Computed values

crystal, symmetry, case, theory, remark, highest zone-center phonon frequency [cm⁻¹], experimental value
8H-SiC, -, -, r²SCAN, without LO-TO splitting, 965, "SiC (3-layer polytype, F-43m): highest zone-centre phonon = 795 cm⁻¹ (Raman)"
BaSrAsI, No. 160, "+1.6% biaxial strain in the (11-20) plane, other dimensions held", r²SCAN, without LO-TO splitting, 145, -
half-Heusler LuPdBi, F-43m, -, HSEsol, without LO-TO splitting, 150, -
CsN₃, No. 123, -, GGA-PBEsol, without LO-TO splitting, 2100, "CsN3 (I4/mcm): highest zone-centre phonon = 2022 cm⁻¹ (azide antisymmetric stretch (nu3), infrared active)"
ordered MgSiP₁.₅Sb₀.₅, No. 5, on the lattice of Mg2Si2P3As, r²SCAN, without LO-TO splitting, 503, -
ordered In₀.₂₅Ga₀.₇₅Sb, No. 25, -, PET-OMat-S (machine-learned potential), without LO-TO splitting, 205, -
K2SnMg2Te4, C2/m, on the lattice of Tl2SnMg2Te4, GGA-PBEsol, without LO-TO splitting, 300, -
Mg₂YPd₂, No. 139, -, GGA-PBEsol, without LO-TO splitting, 346, -